Calculated properties

| crystal | space group | case | functional | result | lab value |
|---|---|---|---|---|---|
| V3CN2 | R32, No. 155 | - | GGA-PBE | atomic volume 8.8 Å³ per atom | - |
| Ba2YInTe5 | Cmc21, No. 36 | - | GGA-PBE | calculated lowest direct band-gap energy E_dir 0.727 eV | band gap 1.36 eV (powder, diffuse reflectance) |
| CaF2-type NiSi2 | - | -2% uniaxial strain along [001] | GGA-PBEsol | calculated band gap Eg 0.00 eV | - |
| NaAuRe2O8 | I-4, No. 82 | - | HSE | calculated band gap Eg 2.46 eV | - |